DFT results

orthorhombic Rb$_{3}$NbO$_{4}$ [No. 44] by PBEsol -> lowest ω$_{opt}$(Γ) (< 0 if imaginary) -77.10 cm⁻¹, ⟨ε$_{∞}$⟩ 2.718, orientationally averaged refractive index in the long-wavelength limit 1.649
hexagonal Zr$_{4}$AsC$_{2}$S [No. 187] by HSEsol -> calculated E$_{g}$ 0.00 eV
W3MoCo2 [Fmm2], on the lattice of Nb3MoCo2 by HSE06 -> density of states within about 0.2 eV of the Fermi energy 0.647 states/eV per atom
trigonal SrCoO$_{6}$Br [No. 149], uniaxially strained by +1% along [0001] by PBEsol (remark: doubtful) -> ⟨ε$_{∞}$⟩ 7.905, orientationally averaged refractive index in the long-wavelength limit 2.812
cubic Ni$_{2}$CuAl [No. 225] by MACE-MPA-0 (machine-learned potential) -> E$_{form}$ -0.37 eV per atom [experiment: Ni2CuAl (alloy, Pm-3m): formation enthalpy = -155.6 kJ/mol (high-temperature direct reaction calorimetry)]
tetragonal ZrTaTi$_{2}$Ge$_{2}$ [No. 99] by optB86b-vdW (remark: doubtful: it includes the strain energy of another functional's geometry) -> E$_{form}$ -0.61 eV per atom
trigonal Ga$_{3}$Al$_{3}$TeSe$_{2}$S$_{3}$ [No. 157], ε$_{biax}$ = +2% in the (0001) plane by HSE06+D3(BJ) (remark: without LO-TO splitting) -> highest phonon wavenumber at q = 0 (without LO–TO splitting) 423 cm⁻¹
cubic potassium metatantalate [No. 221] by HLE16 -> ⟨ε$_{∞}$⟩ 5.522, orientationally averaged refractive index in the long-wavelength limit 2.350, n$_{e}$ − n$_{o}$ 0.000 [experiment: electronic permittivity = 4.3 (single crystal, infrared reflectivity), refractive index = 2.152 (single crystal, refractive index at 1539 nm)]
orthorhombic BiInS$_{3}$ [No. 36] by HSE06+D3(BJ) -> bulk modulus B$_{0}$ 40 GPa
Ca4TeSIBr [P2/m] by optPBE-vdW -> average volume per atom 29.5 Å³/atom
tetragonal CuSn$_{2}$ [No. 140] by PBEsol -> density of states within about 0.2 eV of the Fermi energy 0.403 states/eV per atom
orthorhombic MgCd$_{2}$Te$_{3}$ [No. 36], uniaxially strained by -1.5% along [001] by TM -> average volume per atom 33.8 Å³/atom
trigonal Ga$_{3}$Al$_{2}$BP$_{6}$ [No. 156], keeping the Ga$_{3}$Al$_{2}$BAs$_{6}$ lattice by HSE06 -> average distance from each atom to its closest neighbor 2.345 angstrom, mean first-shell distance ⟨R⟩ for the P site 2.403 angstrom
tetragonal Ba$_{4}$Hf$_{3}$O$_{10}$ [No. 139], sheared by +2.25% between the [100] and [001] axes by HSE06 -> calculated minimum vertical band gap 5.263 eV, elastic strain energy 1.619 meV/atom, shear stress τ 1.493 GPa
tetragonal AgIn$_{2}$SbTe$_{2}$ [No. 119] by LAK -> average volume per atom 36.9 Å³/atom
cubic TaRuP [No. 216] by PET-OMat-S (machine-learned potential) (remark: without LO-TO splitting) -> highest phonon wavenumber at q = 0 (without LO–TO splitting) 256 cm⁻¹
GaBP2 [P3m1], +3% biaxial strain in the (0001) plane, other dimensions held by r2SCAN -> lowest ω$_{opt}$(Γ) (< 0 if imaginary) 76.56 cm⁻¹
orthorhombic Ti$_{3}$Zn$_{2}$In [No. 65] by MACE-MPA-0 (machine-learned potential) -> E$_{form}$ -0.18 eV per atom
trigonal SrMoF$_{6}$ [No. 149], ε$_{biax}$ = +0.8% in the (11$\bar{2}$0) plane by HSE06 -> calculated E$_{g}$ 2.28 eV
hexagonal BaSr$_{3}$Ga$_{4}$Si$_{4}$ [No. 187] by HSE06 -> calculated E$_{g}$ 0.00 eV
orthorhombic NiCu$_{2}$Al$_{3}$ [No. 65], keeping the PtCu$_{2}$Al$_{3}$ lattice by HSE06 -> density of states within about 0.2 eV of the Fermi energy 0.175 states/eV per atom
rhombohedral CaCdBr$_{2}$ [No. 166] by PBEsol -> effective mass of electrons 0.40 m_0
tetragonal K$_{2}$MgGeSe$_{4}$ [No. 121], ε$_{biax}$ = +1.2% in the (110) plane by r2SCAN -> elastic strain energy 1.395 meV/atom, mean in-plane stress (negative in compression) 0.674 GPa
KAsF6 [R-3] by DD-r2SCANH+SOC -> calculated E$_{g}$ 12.63 eV
SbAuNiSn [P3m1] by r2SCAN -> average volume per atom 19.9 Å³/atom
orthorhombic Hf$_{2}$ZrN [No. 65], uniaxially strained by +2.4% along [010] by r2SCAN -> lowest ω$_{opt}$(Γ) (< 0 if imaginary) 108.1 cm⁻¹
YScAlN3 [P3m1], +2.4% uniaxial strain along [1-100] by LC-ωPBE -> calculated E$_{g}$ 6.18 eV
HRhSe2 [Pmn2_1] by LDA -> average volume per atom 17.2 Å³/atom
full-Heusler MnCo$_{2}$Ge, uniaxially strained by -0.8% along [111] by r2SCAN -> lowest ω$_{opt}$(Γ) (< 0 if imaginary) 221.6 cm⁻¹
tetragonal KLi$_{2}$VO$_{4}$ [No. 121] by SevenNet-l3i5 (machine-learned potential) -> lowest ω$_{opt}$(Γ) (< 0 if imaginary) 147.4 cm⁻¹
monoclinic YSc$_{2}$In$_{2}$N$_{5}$ [No. 8], +4.5% biaxial (001) strain at constant perpendicular cell length by r2SCAN -> ⟨ε$_{∞}$⟩ 8.891, orientationally averaged refractive index in the long-wavelength limit 2.982
tetragonal Sr$_{4}$ZnMg [No. 123] by PBEsol (remark: without LO-TO splitting) -> highest phonon wavenumber at q = 0 (without LO–TO splitting) 169 cm⁻¹